PbF2 (Fm-3m): calculated and measured properties

Longitudinal speed of sound. Calculations give 3.602 km/s with DFT (PBE), 3.42 km/s with RPBE, 3.64 km/s with vdW-DF-cx, 3.425 km/s with PET-OMAD-S (machine-learned potential), 3.64 km/s with optB86b-vdW, 3.46 km/s with revPBE, 3.65 km/s with optB88-vdW, 3.75 km/s with DFT (r2SCAN), 3.77 km/s with r2SCAN+D3, 3.69 km/s with rVV10, 3.55 km/s with BLYP, 3.78 km/s with r2SCAN+rVV10, 3.83 km/s with DFT-LDA and 3.709 km/s with DFT (PBEsol). Measurements give 3.43 km/s (fluorite, polycrystal).

LO phonon. Calculations give 334 cm⁻¹ with HSEsol, 323 cm⁻¹ with r2SCAN+D4, 303 cm⁻¹ with BLYP, 312 cm⁻¹ with revPBE+D3, 324 cm⁻¹ with hybrid DFT (HSE06), 319 cm⁻¹ with B3LYP, 316 cm⁻¹ with PBE+D3, 309 cm⁻¹ with DFT (PBE), 333 cm⁻¹ with r2SCAN+rVV10, 321 cm⁻¹ with DFT (PBEsol), 333 cm⁻¹ with DFT-LDA, 328 cm⁻¹ with DFT (r2SCAN), 326 cm⁻¹ with PBE0 and 331 cm⁻¹ with r2SCAN+D3. In the lab it is 340 cm⁻¹ (fluorite, 100 K).

Band gap. Calculations give 6.46 eV with PBE0, 5.88 eV with mBJ, 6.28 eV with GW (G0W0 from PBEsol), 5.35 eV with HSE06, corrected for spin-orbit coupling, 4.42 eV with DFT (PBE), 5.68 eV with r2SCANh, 6.71 eV with GW (G0W0 from LDA), 4.93 eV with r2SCAN+D3, 5.73 eV with hybrid DFT (HSE06), 4.67 eV with rMS-RPBEl, 4.24 eV with DFT-LDA, 4.30 eV with DFT (PBEsol), 4.93 eV with DFT (r2SCAN) and 6.23 eV with GW (G0W0 from PBE). Experiment gives 5.0 eV (cubic) and 5.84 eV (298 K, reflectance).